Simulation summary

The point defect Heᵢ in orthorhombic Zr₃GeN (Cmcm) was studied in DFT (r2SCAN), where its interstitial helium binding energy equals -2.84 eV, its V(host + one He atom) − V(host) equals 5.1 Å^3 and its He-induced change in net cell magnetic moment (one atom added) equals 0.00 Bohr magnetons.
Within DFT (r2SCAN), triclinic TaMo₅HTe₈ (P1̄) is found to have a K_0 of 37 GPa.
the orthorhombic CeCoSi (101) surface (Pnma) was studied in RPBE, where its RPBE ΔE_ads(*N) equals -1.21 eV.
Within hybrid DFT (HSE06), hexagonal ScAuSi (P6̄m2) is found to have a calculated energy band gap of 0.00 eV.
Within hybrid DFT (HSE06), monoclinic GaAsO₄ (C2/m) is found to have a cell volume per atom of 11.4 A^3/atom. As measured, GaAsO4 (P3121) has a volume of 13.61 Å³/atom (173 K, diffraction).
the monoclinic GdMoN₃ (110) surface (C2/c) was studied in DFT (r2SCAN), where its ionization potential (IP) equals 5.28 eV.
Li2VS2 (P-3m1) (element: V) was studied in r2SCAN+U+V (U and V by linear response), where its E_g (r2SCAN+U+V) equals 4.55 eV.
monoclinic La₂YThN₄ (P2/c) was studied in DFT (r2SCAN), where its specific surface energy of the easiest face in its most favourable termination equals 0.89 J/m^2 and its Φ (lowest-energy face, lowest-energy termination) equals 1.46 eV.